DFT results

[PET-OMAD-S (machine-learned potential)] hexagonal La₂O₃, (0001) plane strained biaxially by +0.75% (remark: doubtful: it relaxed to a cell whose proportions differ from the given one's by over 8%): mean atomic volume = 16 Å³/atom [expt.: unstrained La2O3 (Ia-3): volume = 18.62 Å³/atom (diffraction)]
[PBE] IrPtSi2 [P21/m], -1.5% biaxial strain in the (001) plane: mean atomic volume = 15 Å³/atom
[PBEsol] HfNb₄C₂N₃ [R3m], (0001) plane strained biaxially by -0.8%: mean atomic volume = 11 Å³/atom
[PBEsol] TlScS₂ [P6₃/mmc]: mean atomic volume = 22 Å³/atom
[PBE] chalcopyrite CuInSe2 [I-42d], +1% uniaxial strain along [001]: mean atomic volume = 25 Å³/atom [expt.: unstrained CuInSe2 (I-42d): volume = 24.24 Å³/atom (diffraction)]
[MACE-MPA-0 (machine-learned potential)] ordered In₀.₅Al₀.₅N [Pmn2₁], at 1.5 gigapascals: mean atomic volume = 13 Å³/atom
[r²SCAN] cuprite-type Ag₂O: mean atomic volume = 18 Å³/atom [expt.: volume = 17.50 Å³/atom (diffraction)]
[CHGNet 0.3.0 (machine-learned potential)] Cs₄TiSnCl₁₂ [P4/mmm], at 0.5 gigapascals: mean atomic volume = 32 Å³/atom
[MACE-MPA-0 (machine-learned potential)] Ba₄HfSnTi₂O₁₂ [Amm2]: mean atomic volume = 14 Å³/atom
[PW91] orthorhombic tridymite (SiO₂) [C222₁]: mean atomic volume = 16 Å³/atom [expt.: volume = 15.08 Å³/atom (diffraction)]
[PET-OMat-S (machine-learned potential)] Hg₃SSeTe [P3m1], (0001) plane strained biaxially by +1.6%: mean atomic volume = 32 Å³/atom
[LDA] TiSnSe₄ [P3̄m1], (0001) plane strained biaxially by +1%: mean atomic volume = 23 Å³/atom
[PET-OMat-S (machine-learned potential)] Ta2Ir [I4/mcm]: mean atomic volume = 18 Å³/atom
[PET-MAD-S 1.6 (machine-learned potential)] Ge15Si [Pm], at 2 GPa: mean atomic volume = 22 Å³/atom
[PBEsol] Cs2MgH2F2 [I4/mmm], +3% uniaxial strain along [001]: mean atomic volume = 19 Å³/atom
[MACE-MPA-0 (machine-learned potential)] BaCdAsF [P4/nmm]: mean atomic volume = 25 Å³/atom
[EAM (force field)] TaNiAl₂ [I4̄m2], uniaxially strained by +1% along [110] (remark: doubtful: it relaxed to a cell whose proportions differ from the given one's by over 8%): mean atomic volume = 15 Å³/atom
[PW91] YNi₂Si₂ [I4/mmm], at 2 gigapascals: mean atomic volume = 15 Å³/atom [expt.: YNi2Si2 (I4/mmm) at ambient pressure: volume = 14.97 Å³/atom (diffraction)]
[SevenNet-l3i5 (machine-learned potential)] Zr3TiO8 [Amm2], -1.5% uniaxial strain along [100]: mean atomic volume = 11 Å³/atom
[PBEsol] ordered Mo₃Ga₀.₅Al₀.₅ [Pm3̄]: mean atomic volume = 15 Å³/atom
[PBE+D3(BJ)] ordered GaSb₀.₇₅P₀.₂₅ [P4̄3m]: mean atomic volume = 26 Å³/atom
[LDA] NaLaSn₂O₆ [Fm3̄m], at 10 gigapascals: mean atomic volume = 12 Å³/atom
[PBE] CoIr₂NiSi₄ [Pm]: mean atomic volume = 13 Å³/atom
[GFN1-xTB (tight binding)] ordered Sn₀.₂₅Ge₀.₃₇₅Si₀.₃₇₅ [P3m1], at 2 gigapascals: mean atomic volume = 24 Å³/atom
[PBEsol] BaSrZr2O6 [Amm2], +0.75% uniaxial strain along [010]: mean atomic volume = 14 Å³/atom
[SevenNet-0 (machine-learned potential)] Co₃CdN [Pm3̄m]: mean atomic volume = 11 Å³/atom [expt.: volume = 11.34 Å³/atom (diffraction)]
[PBE+D3(BJ)] WSe₃ [Pm3̄m]: mean atomic volume = 30 Å³/atom
[PBE] AsTaO₄ [Cmmm]: mean atomic volume = 12 Å³/atom
[PBEsol] ZrReSi [P6̄2m], at 3 gigapascals: mean atomic volume = 16 Å³/atom
[PET-MAD-S 1.6 (machine-learned potential)] Hf3ZrN2 [Amm2]: mean atomic volume = 15 Å³/atom
[PBE] ordered Ga₀.₅Al₀.₅N [P3m1], (112̄0) plane strained biaxially by +1%: mean atomic volume = 12 Å³/atom
[r2SCAN+rVV10] hexagonal WSi₂ [P6₂22], (112̄0) plane strained biaxially by -2%: mean atomic volume = 13 Å³/atom [expt.: unstrained WSi2 (I4/mmm): volume = 13.48 Å³/atom (diffraction)]